rhombohedral CaZn(CO3)2 (space group R-3, No. 148) by HSE06 hybrid DFT => calculated band gap 6.18 eV
triclinic Tl5SmTe4 (space group P-1, No. 2) by r2SCAN+rVV10 => volume per atom 33.4 Å^3/atom
monoclinic KCrSnS4 (space group Pm, No. 6) by r2SCAN meta-GGA => volume per atom 24.6 Å^3/atom
Mn2O3 (space group Iba2) by r2SCAN+rVV10 => stabilisation energy of non-collinear magnetic order with respect to the lowest-energy collinear order 0.0 meV per magnetic atom, energy gain of noncollinear order at fixed geometry 0.0 meV per magnetic atom, energy lowering from the most stable planar or collinear to a non-coplanar spin structure 0.0 meV per magnetic atom, energy lowering from the trial's own spin structure to the most stable one found, whether collinear or non-collinear 0.0 meV per magnetic atom, net moment per magnetic atom from an unconstrained noncollinear calculation 0.00 μ_B, magnetisation μ₀M with spins free to rotate 0.00 T
Li4Pt3O8 (space group R-3m) by r2SCAN meta-GGA => mass density 7.76 g/cc, energy relative to the most stable decomposition products 40 meV atom⁻¹, cohesive energy per atom 4.36 eV/atom
tetragonal Sr2Mn3Bi2O2 (space group I4/mmm, No. 139), double counting: following, kelvin: 600 by PBEsol+DMFT at 600 K, paramagnetic => paramagnetic bandgap Eg calculated with DMFT 0.8 eV, largest long-lived local moment along one axis in paramagnetic DMFT 4.8 μ_B, maximum DMFT instantaneous local moment √⟨m_z²⟩ 4.79 μ_B
trigonal La2Pd2BiSb (space group P3m1, No. 156) by r2SCAN meta-GGA => magnetization M 0.00 Bohr magnetons per atom
monoclinic SrAcCuH6 (space group Cm, No. 8) by r2SCANh => calculated minimum direct band gap 1.82 eV, mass density 5.97 g/cc, energy relative to the most stable decomposition products 22 meV atom⁻¹
tetragonal LiMnBi (space group P4/nmm, No. 129) by r2SCAN+rVV10 => ΔHf -0.33 eV/atom
antifluorite beryllium carbide by r2SCAN meta-GGA => volume per atom 6.7 Å^3/atom; vs expt.: volume 6.77 Å³/atom (diffraction)
CsIF (space group I4/mmm) by HSE06 hybrid DFT => calculated minimum direct band gap 2.98 eV
NaVF6 (space group Fm-3m) by DFT (PBE) => volume per atom 17.7 Å^3/atom
Y2Mg4Ga2Si (space group Pmc21) by r2SCAN meta-GGA => mass density 3.81 g/cc, energy relative to the most stable decomposition products 23 meV atom⁻¹, cohesive energy per atom 3.28 eV/atom, density of states at the Fermi level 0.19 per eV per atom
MnCoB2 (space group Pmn21) by r2SCAN meta-GGA => ΔHf -0.34 eV/atom
tetragonal NaLiBe2N2 (space group I4/mcm, No. 140) by HSE06 hybrid DFT => calculated band gap 3.47 eV
monoclinic CsCuCoF6 (space group C2/c, No. 15) by r2SCAN+U => maximum local moment m_max 3.05 μ_B, saturation magnetization 0.00 T, energy gain of the FM state over the most stable alternative spin configuration -33 meV per magnetic atom
monoclinic BeBO3 (space group P2/c, No. 13) by DFT (PBE) => mass density 2.46 g/cc, energy relative to the most stable decomposition products 317 meV atom⁻¹, cohesive energy per atom 5.83 eV/atom, density of states at the Fermi level 0.38 per eV per atom
B2 FeCo by r2SCAN meta-GGA => compression modulus 201 GPa; vs expt.: bulk modulus 188 GPa (300 K)
monoclinic MoSeBr3 (space group C2/m, No. 12) by HSE06 hybrid DFT => calculated band gap 1.40 eV
triclinic K3Fe2S4 (space group P-1, No. 2) by r2SCAN meta-GGA => volume per atom 27.5 Å^3/atom
monoclinic Al3PSe3 (space group Pc, No. 7) by HSE06 hybrid DFT => ΔHf -0.91 eV/atom
monoclinic Na2AgI4 (space group C2/m, No. 12) by r2SCAN meta-GGA => calculated band gap 2.14 eV
rhombohedral europia (Eu2O3) (space group R-3c, No. 167) by r2SCAN meta-GGA => volume per atom 15.5 Å^3/atom; vs expt.: Eu2O3 (Ia-3): volume 16.05 Å³/atom (diffraction)
triclinic FeVMoO7 (space group P-1, No. 2) by PBE+U => maximum local moment m_max 3.92 μ_B, saturation magnetization 0.00 T, energy gain of the FM state over the most stable alternative spin configuration -12 meV per magnetic atom; vs expt.: ordered moment 4 μB (for Fe, at 4 K, by neutron diffraction)
tetragonal TaW3Si8 (space group P4/mmm, No. 123) by r2SCAN meta-GGA => mass density 9.69 g/cc, energy relative to the most stable decomposition products 25 meV atom⁻¹, cohesive energy per atom 6.09 eV/atom, density of states at the Fermi level 0.24 per eV per atom
monoclinic SrAl2SiN4 (space group Pc, No. 7) by r2SCAN meta-GGA => volume per atom 12.2 Å^3/atom
tetragonal Li2ZrTiO4 (space group I-4m2, No. 119) by r2SCAN meta-GGA => magnetization M 0.00 Bohr magnetons per atom
monoclinic sodium vanadyl phosphate by r2SCAN meta-GGA => volume per atom 11.0 Å^3/atom; vs expt.: volume 11.10 Å³/atom (293 K, diffraction)
orthorhombic CoMnCrO4 (space group Imma, No. 74) by r2SCAN+U => ΔHf -1.97 eV/atom
GdIrIn (space group P-62m) by r2SCAN meta-GGA => calculated band gap 0.00 eV
Ba2CrRuO6 (space group P63mc), transition: Curie by PBE linear response, Monte Carlo => TC from linear-response Jij 701 K
orthorhombic KEr2CuSe4 (space group Cmcm, No. 63) by HSE06 hybrid DFT (remark: 4f levels left out) => calculated minimum direct band gap 2.00 eV